DFT results

Nb5Ni4P4 in I4/m was studied in DFT-r2SCAN, where its unscreened plasma frequency equals 2.4 eV, its root-mean-square Fermi velocity equals 0.27 ×10⁶ m/s, its logarithmic moment ωln of the Eliashberg function equals 24 meV, its coupling-weighted RMS phonon energy equals 28 meV, its electron-phonon coupling constant λ times mean square phonon energy equals 220 meV² and its phonon energy at which the cumulative electron-phonon coupling λ(ω) reaches half its total equals 22 meV. Within DFT-r2SCAN, CrB-type YSi in Cmcm is found to have a plasma energy ħω_p along a of 2.0 eV, a Drude plasma frequency along b of 2.8 eV and a Drude plasma energy ħω_p in the c direction of 5.5 eV. Within PBEsol+SOC, BiIn3Te2 in I4/mmm is found to have an unscreened plasma frequency of 5.5 eV, a root-mean-square Fermi velocity of 0.96 ×10⁶ m/s, a Fermi-level density of states g(EF) summed over spin of 0.37 per eV per atom, an EPC constant λ of 0.60, a transport EPC parameter of 0.63 and a λtr-weighted median phonon energy of 8.7 meV. Within DFT-r2SCAN, La2MgNi2 in P4/mbm is found to have an unscreened plasma frequency of 3.3 eV, a root-mean-square Fermi velocity of 0.37 ×10⁶ m/s, a logarithmic moment ωln of the Eliashberg function of 9.4 meV, a coupling-weighted RMS phonon energy of 11 meV, an electron-phonon coupling constant λ times mean square phonon energy of 77 meV² and a phonon energy at which the cumulative electron-phonon coupling λ(ω) reaches half its total of 9.5 meV. Within PBEsol+SOC, AsHfS in Immm is found to have an unscreened plasma frequency of 1.6 eV, a root-mean-square Fermi velocity of 0.39 ×10⁶ m/s, a Fermi-level density of states g(EF) summed over spin of 0.12 per eV per atom, an EPC constant λ of 0.17, a transport EPC parameter of 0.18 and a λtr-weighted median phonon energy of 16 meV. cubic dititanium carbide was studied in DFT-r2SCAN, where its unscreened plasma frequency equals 2.7 eV, its root-mean-square Fermi velocity equals 0.31 ×10⁶ m/s, its logarithmic moment ωln of the Eliashberg function equals 32 meV, its coupling-weighted RMS phonon energy equals 42 meV, its electron-phonon coupling constant λ times mean square phonon energy equals 310 meV² and its phonon energy at which the cumulative electron-phonon coupling λ(ω) reaches half its total equals 32 meV. Ag3Sn in I4/mmm was studied in DFT-r2SCAN, where its unscreened plasma frequency equals 7.1 eV, its root-mean-square Fermi velocity equals 1.06 ×10⁶ m/s, its Fermi-level density of states g(EF) summed over spin equals 0.32 per eV per atom, its EPC constant λ equals 0.44, its transport EPC parameter equals 0.46 and its λtr-weighted median phonon energy equals 8.7 meV. Within DFT-r2SCAN, Nd2SnZn5 in Cmcm is found to have a plasma energy ħω_p along a of 3.9 eV, a Drude plasma frequency along b of 2.0 eV and a Drude plasma energy ħω_p in the c direction of 2.8 eV. Within PBEsol+SOC, Ba2BiSb2 in Immm is found to have a plasma energy ħω_p along a of 2.4 eV, a Drude plasma frequency along b of 5.1 eV and a Drude plasma energy ħω_p in the c direction of 1.1 eV. Within DFT-r2SCAN, CaLiSn in P-6m2 is found to have an unscreened plasma frequency of 2.5 eV, a root-mean-square Fermi velocity of 0.44 ×10⁶ m/s, a Fermi-level density of states g(EF) summed over spin of 0.32 per eV per atom, an EPC constant λ of 0.28, a transport EPC parameter of 0.30 and a λtr-weighted median phonon energy of 12 meV. L12 titanium trialuminide was studied in DFT-r2SCAN, where its unscreened plasma frequency equals 6.0 eV, its root-mean-square Fermi velocity equals 0.64 ×10⁶ m/s, its Fermi-level density of states g(EF) summed over spin equals 0.52 per eV per atom, its EPC constant λ equals 0.33, its transport EPC parameter equals 0.38 and its λtr-weighted median phonon energy equals 29 meV. Within DFT-r2SCAN, CuSi2Zr in P4/nmm is found to have an unscreened plasma frequency of 4.3 eV, a root-mean-square Fermi velocity of 0.56 ×10⁶ m/s, a Fermi-level density of states g(EF) summed over spin of 0.35 per eV per atom, an EPC constant λ of 0.38, a transport EPC parameter of 0.39 and a λtr-weighted median phonon energy of 25 meV. Within PBEsol+SOC, MoPt in Pmma is found to have a plasma energy ħω_p along a of 5.1 eV, a Drude plasma frequency along b of 5.8 eV and a Drude plasma energy ħω_p in the c direction of 3.4 eV. Within DFT-r2SCAN, ordered NiGe0.5Si0.5 in Pmc2_1 is found to have a plasma energy ħω_p along a of 5.5 eV, a Drude plasma frequency along b of 4.8 eV and a Drude plasma energy ħω_p in the c direction of 5.5 eV. Ca3Ga4Ni4 in I-43m was studied in DFT-r2SCAN, where its unscreened plasma frequency equals 2.9 eV, its root-mean-square Fermi velocity equals 0.38 ×10⁶ m/s, its logarithmic moment ωln of the Eliashberg function equals 16 meV, its coupling-weighted RMS phonon energy equals 19 meV, its electron-phonon coupling constant λ times mean square phonon energy equals 95 meV² and its phonon energy at which the cumulative electron-phonon coupling λ(ω) reaches half its total equals 16 meV. La7Pd3 in P6_3mc was studied in DFT-r2SCAN, where its unscreened plasma frequency equals 1.9 eV, its root-mean-square Fermi velocity equals 0.21 ×10⁶ m/s, its logarithmic moment ωln of the Eliashberg function equals 6.9 meV, its coupling-weighted RMS phonon energy equals 8.1 meV, its electron-phonon coupling constant λ times mean square phonon energy equals 53 meV² and its phonon energy at which the cumulative electron-phonon coupling λ(ω) reaches half its total equals 7.0 meV. Al3Au4MgSr2 in P-4m2 was studied in PBEsol+SOC, where its unscreened plasma frequency equals 4.3 eV, its root-mean-square Fermi velocity equals 0.53 ×10⁶ m/s, its logarithmic moment ωln of the Eliashberg function equals 7.5 meV, its coupling-weighted RMS phonon energy equals 14 meV, its electron-phonon coupling constant λ times mean square phonon energy equals 120 meV² and its phonon energy at which the cumulative electron-phonon coupling λ(ω) reaches half its total equals 6.5 meV. CuNbSi2 in P4/nmm was studied in DFT-r2SCAN, where its unscreened plasma frequency equals 2.3 eV, its root-mean-square Fermi velocity equals 0.40 ×10⁶ m/s, its Fermi-level density of states g(EF) summed over spin equals 0.17 per eV per atom, its EPC constant λ equals 0.13, its transport EPC parameter equals 0.14 and its λtr-weighted median phonon energy equals 38 meV. Pr3Ni4Ge4 in Immm was studied in DFT-r2SCAN, where its plasma energy ħω_p along a equals 4.2 eV, its Drude plasma frequency along b equals 3.8 eV and its Drude plasma energy ħω_p in the c direction equals 2.8 eV. BaSn5 in P6/mmm was studied in PBEsol+SOC, where its unscreened plasma frequency equals 6.1 eV, its root-mean-square Fermi velocity equals 0.97 ×10⁶ m/s, its Fermi-level density of states g(EF) summed over spin equals 0.43 per eV per atom, its EPC constant λ equals 0.83, its transport EPC parameter equals 0.83 and its λtr-weighted median phonon energy equals 5.9 meV. As measured, BaSn5 (P6/mmm) has an electron–phonon coupling constant of 0.77 (single crystal, by McMillan's formula, McMillan equation with mu* = 0.15). Within DFT-r2SCAN, Ag2Y in I4/mmm is found to have a plasma energy ħω_p along a of 4.7 eV and a Drude plasma energy ħω_p in the c direction of 4.3 eV. Within DFT-r2SCAN, AlNi2Si in P6_3/mmc is found to have a plasma energy ħω_p along a of 6.4 eV and a Drude plasma energy ħω_p in the c direction of 4.7 eV. Ni4ZnZr in F-43m was studied in DFT-r2SCAN, where its unscreened plasma frequency equals 2.9 eV, its root-mean-square Fermi velocity equals 0.27 ×10⁶ m/s, its Fermi-level density of states g(EF) summed over spin equals 0.55 per eV per atom, its EPC constant λ equals 0.24, its transport EPC parameter equals 0.26 and its λtr-weighted median phonon energy equals 14 meV. Nb2SnC MAX phase in P63/mmc was studied in DFT-r2SCAN, where its unscreened plasma frequency equals 5.5 eV, its root-mean-square Fermi velocity equals 0.68 ×10⁶ m/s, its Fermi-level density of states g(EF) summed over spin equals 0.40 per eV per atom, its EPC constant λ equals 0.47, its transport EPC parameter equals 0.50 and its λtr-weighted median phonon energy equals 21 meV. Ba2Nb5O9 in P4/mmm was studied in DFT-r2SCAN, where its plasma energy ħω_p along a equals 3.7 eV and its Drude plasma energy ħω_p in the c direction equals 1.2 eV. Within DFT-r2SCAN, CaNi2P2 in I4/mmm is found to have an unscreened plasma frequency of 4.7 eV, a root-mean-square Fermi velocity of 0.54 ×10⁶ m/s, a Fermi-level density of states g(EF) summed over spin of 0.40 per eV per atom, an EPC constant λ of 0.28, a transport EPC parameter of 0.30 and a λtr-weighted median phonon energy of 18 meV. AuBaGe3 in I4mm was studied in PBEsol+SOC, where its unscreened plasma frequency equals 4.8 eV, its root-mean-square Fermi velocity equals 0.88 ×10⁶ m/s, its logarithmic moment ωln of the Eliashberg function equals 13 meV, its coupling-weighted RMS phonon energy equals 16 meV, its electron-phonon coupling constant λ times mean square phonon energy equals 89 meV² and its phonon energy at which the cumulative electron-phonon coupling λ(ω) reaches half its total equals 13 meV. AlPtSm in Pnma was studied in DFT-r2SCAN, where its unscreened plasma frequency equals 3.3 eV, its root-mean-square Fermi velocity equals 0.38 ×10⁶ m/s, its Fermi-level density of states g(EF) summed over spin equals 0.60 per eV per atom, its EPC constant λ equals 0.55, its transport EPC parameter equals 0.54 and its λtr-weighted median phonon energy equals 11 meV. NTi3 in R-3c was studied in DFT-r2SCAN, where its unscreened plasma frequency equals 2.8 eV, its root-mean-square Fermi velocity equals 0.23 ×10⁶ m/s, its Fermi-level density of states g(EF) summed over spin equals 0.76 per eV per atom, its EPC constant λ equals 0.56, its transport EPC parameter equals 0.59 and its λtr-weighted median phonon energy equals 26 meV. AlHfPt in P-62m was studied in PBEsol+SOC, where its unscreened plasma frequency equals 2.9 eV, its root-mean-square Fermi velocity equals 0.32 ×10⁶ m/s, its Fermi-level density of states g(EF) summed over spin equals 0.54 per eV per atom, its EPC constant λ equals 0.65, its transport EPC parameter equals 0.73 and its λtr-weighted median phonon energy equals 7.7 meV. Within PBEsol+SOC, Ta8W in I4/mmm is found to have an unscreened plasma frequency of 7.0 eV, a root-mean-square Fermi velocity of 0.54 ×10⁶ m/s, a logarithmic moment ωln of the Eliashberg function of 13 meV, a coupling-weighted RMS phonon energy of 15 meV, an electron-phonon coupling constant λ times mean square phonon energy of 160 meV² and a phonon energy at which the cumulative electron-phonon coupling λ(ω) reaches half its total of 14 meV. Within DFT-r2SCAN, Ca2MgSr2 in I4/mmm is found to have an unscreened plasma frequency of 3.6 eV, a root-mean-square Fermi velocity of 0.42 ×10⁶ m/s, a Fermi-level density of states g(EF) summed over spin of 1.25 per eV per atom, an EPC constant λ of 0.25, a transport EPC parameter of 0.26 and a λtr-weighted median phonon energy of 11 meV.